Calculations on a neutral O-site vacancy (V_O) in layered α-lithium aluminium oxide (28-atom host supercell) with HSE06@PBE yield a theoretical widest gap in the density of states around E_F of 5.276 eV and a theoretical HOMO-LUMO gap of 5.276 eV.

Experimentally, undoped GaAs0.5Sb0.5 (alloy, F-43m) has a band gap of 0.81 eV. With r2SCAN, we obtain for a neutral Ga-on-As antisite (Ga_As) (site 2 of 3) in orthorhombic Ga2AsSb (space group Pmm2, #25) (24-atom host supercell) a theoretical widest gap in the density of states around E_F of 0.238 eV and a theoretical HOMO-LUMO gap of 0.000 eV.

With HSE06@PBE, we obtain for a 2D slab of MoTe4Br a theoretical widest gap in the density of states around E_F of 1.490 eV and a theoretical HOMO-LUMO gap of 1.490 eV.

Calculations on a neutral In-on-Sb antisite (In_Sb) (next to 3 Al and 1 In) in trigonal AlInSb2 (space group P3m1, #156) (36-atom host supercell) with LDA yield a theoretical widest gap in the density of states around E_F of 0.203 eV and a theoretical HOMO-LUMO gap of 0.000 eV.

With HSE06, we obtain for a neutral As-on-In antisite (As_In) (next to 4 P) in tetragonal In3P2As (space group I-4m2, #119) (30-atom host supercell) a theoretical widest gap in the density of states around E_F of 0.996 eV and a theoretical HOMO-LUMO gap of 0.996 eV.

Calculations on vanadium replacing Hf in monoclinic hafnium germanate (HfGeO4) (space group C2/c, #15) (site fraction 1/4) with r2SCAN (remark: doubtful) yield a theoretical widest gap in the density of states around E_F of 0.966 eV.

As measured, undoped WO3 (phase not stated) has a band gap of 2.7 eV (indirect, approximate). With PBEsol, we obtain for a neutral W interstitial (W_i) in cubic tungstia (32-atom host supercell) (remark: doubtful: the moment doesn't fit the electron count, so bands are partly filled on this k-mesh) a theoretical widest gap in the density of states around E_F of 0.899 eV and a theoretical HOMO-LUMO gap of 0.000 eV.

Experimentally, GaAlO3 (alloy, R-3c) has a band gap of 6.45 eV (film, XPS energy-loss onset). Calculations on rhombohedral GaAlO3 (space group R3c, #161) with PBE yield a theoretical widest gap in the density of states around E_F of 4.060 eV and a theoretical HOMO-LUMO gap of 4.060 eV.

Experiment gives WSeS (P3m1) an optical gap of 1.84 eV (film, 1 layer, photoluminescence band centre). With PBE+D3(BJ), we obtain for vanadium replacing W (next to 3 S and 3 Se) in hexagonal tungsten sulfide selenide (WSeS) (space group P-6m2, #187) (V doping level: 8.33%) a theoretical widest gap in the density of states around E_F of 0.423 eV and a theoretical HOMO-LUMO gap of 0.000 eV.

As measured, undoped BAs (zincblende, F-43m) has a band gap of 1.82 eV. Calculations on Sn replacing As (Sn_As) in zinc-blende boron monoarsenide (site fraction 1/27) with PBEsol yield a theoretical widest gap in the density of states around E_F of 0.884 eV and a theoretical HOMO-LUMO gap of 0.000 eV.

In experiments on Mo2S3Se (alloy, P63/mmc), the optical gap is 1.79 eV (1 layer, photoluminescence). With GFN1-xTB (tight binding), we obtain for a neutral S-site vacancy (V_S) (site 1 of 3) in monoclinic Mo2S3Se (space group Pm, #6) (36-atom host supercell) (remark: doubtful: it relaxed to a cell whose proportions differ from the given one's by over 8%) a theoretical widest gap in the density of states around E_F of 0.692 eV and a theoretical HOMO-LUMO gap of 0.692 eV.

Calculations on a neutral B-on-P antisite (B_P) in cristobalite-like boron orthophosphate (30-atom host supercell) with PBE0@PBE yield a theoretical widest gap in the density of states around E_F of 6.591 eV, a theoretical HOMO-LUMO gap of 3.408 eV, a total spin moment m_s of the cell of 2 μ_B and a maximum site-projected spin moment of 0.285 μ_B.

In experiments on undoped GeS (Pnma), the band gap is 1.8 eV (300 K). Calculations on a neutral S-site vacancy (V_S) in rhombohedral germanium(II) sulfide (GeS) (space group R3m, #160) (32-atom host supercell) with r2SCAN yield a theoretical widest gap in the density of states around E_F of 0.345 eV and a theoretical HOMO-LUMO gap of 0.345 eV.

Calculations on S replacing Cl (S_Cl) in monoclinic Na2HCl (space group C2/m, #12) (biaxial ε_∥ = +0.5% in (10-10) ({211} in cubic indices), 1/9 substitution) with HSE06@PBE yield a theoretical widest gap in the density of states around E_F of 3.345 eV, a theoretical HOMO-LUMO gap of 1.403 eV, a total spin moment m_s of the cell of 1 μ_B and a maximum site-projected spin moment of 0.401 μ_B.

Calculations on Mn replacing Sc (Mn_Sc) in cubic scandium(III) fluoride (site fraction 1/8) with PBE yield a theoretical widest gap in the density of states around E_F of 1.625 eV and a theoretical HOMO-LUMO gap of 0.000 eV.

In experiments on undoped ZnF2 (P42/mnm), the band gap is 7.0 eV. Calculations on a neutral F interstitial in rutile ZnF2 (space group P42/mnm) (24-atom cell) with PBE yield a theoretical widest gap in the density of states around E_F of 2.845 eV and a theoretical HOMO-LUMO gap of 0.689 eV.

As measured, Mg2SiO4 (forsterite, Pnma) has a band gap of 8.8 eV. Calculations on spinel dimagnesium silicate with HSE06+D4 yield a theoretical widest gap in the density of states around E_F of 6.625 eV and a theoretical HOMO-LUMO gap of 6.625 eV.

Calculations on rhombohedral CdBe3S2Te2 (space group R3m, #160) with WC yield a theoretical widest gap in the density of states around E_F of 1.524 eV and a theoretical HOMO-LUMO gap of 1.524 eV.

With PBE, we obtain for monoclinic Al6As3SbP2 (space group Cm, #8) a theoretical widest gap in the density of states around E_F of 1.268 eV and a theoretical HOMO-LUMO gap of 1.268 eV.

Calculations on monoclinic GaAl2In3N6 (space group Cm, #8) with HSE06 yield a theoretical widest gap in the density of states around E_F of 1.757 eV and a theoretical HOMO-LUMO gap of 1.757 eV.

When undoped Ta2O5 (phase not stated) is measured, the band gap is 4.2 eV (300 K). Calculations on a neutral O vacancy (site 3 of 3) in Ta2O5 (space group Pbam) (28-atom cell) with PBE yield a theoretical widest gap in the density of states around E_F of 2.108 eV and a theoretical HOMO-LUMO gap of 1.037 eV.

In the lab, undoped Al2O3 (θ, C2/m) shows a band gap of 7.4 eV. With r2SCANh, we obtain for Ge replacing Al (Ge_Al) (4-fold site) in theta-aluminum(III) oxide (Ge doping level: 8.33%) a theoretical widest gap in the density of states around E_F of 2.802 eV, a theoretical HOMO-LUMO gap of 1.310 eV, a total spin moment m_s of the cell of 1 μ_B and a maximum site-projected spin moment of 0.180 μ_B.

With PBE, we obtain for trigonal AlGaIn4N6 (space group P3m1, #156) a theoretical widest gap in the density of states around E_F of 0.335 eV and a theoretical HOMO-LUMO gap of 0.335 eV.

Calculations on a neutral Cd-site vacancy (V_Cd) (next to 1 S and 3 Te) in rhombohedral Cd2STe (space group R3m, #160) (28-atom host supercell) with HSE06 yield a theoretical widest gap in the density of states around E_F of 0.499 eV, a theoretical HOMO-LUMO gap of 0.445 eV and a maximum site-projected spin moment of 0.282 μ_B.

Calculations on Al replacing Ge (Al_Ge) in LT-PtTiGe (site fraction 1/8) with PBE yield a theoretical widest gap in the density of states around E_F of 0.787 eV and a theoretical HOMO-LUMO gap of 0.000 eV.

Calculations on Ge replacing In (Ge_In) (site 1 of 3) in trigonal AlIn3N4 (space group P3m1, #156) (site fraction 1/12) with SCAN yield a theoretical widest gap in the density of states around E_F of 0.358 eV and a theoretical HOMO-LUMO gap of 0.000 eV.

In experiments on undoped Bi2PbTe4 (phase not stated), the band gap is 0.2 eV (approximate). With LDA, we obtain for a neutral Cu interstitial defect (Cu_i) in rhombohedral Bi2PbTe4 (space group R3m, #160) (28-atom host supercell) (remark: doubtful: the k-points may have missed a band edge, or a crossing of bands) a theoretical widest gap in the density of states around E_F of 0.248 eV.

With PBEsol, we obtain for P replacing Ge (P_Ge) in rhombohedral GeSi7 (space group R3m, #160) (site fraction 1/4) a theoretical widest gap in the density of states around E_F of 0.300 eV and a theoretical HOMO-LUMO gap of 0.000 eV.

Calculations on Sn4S7Se (space group R3m) with HSE06 yield a theoretical widest gap in the density of states around E_F of 1.763 eV and a theoretical HOMO-LUMO gap of 1.763 eV.

With WC, we obtain for P substituting for O in LiNbO2 (space group P63/mmc) (1 in 16) a theoretical widest gap in the density of states around E_F of 1.325 eV and a theoretical HOMO-LUMO gap of 0.000 eV.

In experiments on undoped HfO2 (phase not stated), the band gap is 5.6 eV. Calculations on Ti replacing Hf (Ti_Hf) in tetragonal hafnium(IV) oxide (HfO2) (space group P42/nmc, #137) (-3% (001) epitaxial strain, dopant fraction 1/8) with WC yield a theoretical widest gap in the density of states around E_F of 3.298 eV and a theoretical HOMO-LUMO gap of 3.298 eV.

With GFN1-xTB (tight binding), we obtain for P replacing S (P_S) (site 5 of 7) in monoclinic W4SeS7 (space group Cm, #8) (P doping level: 7.14%) a theoretical widest gap in the density of states around E_F of 0.882 eV and a theoretical HOMO-LUMO gap of 0.000 eV.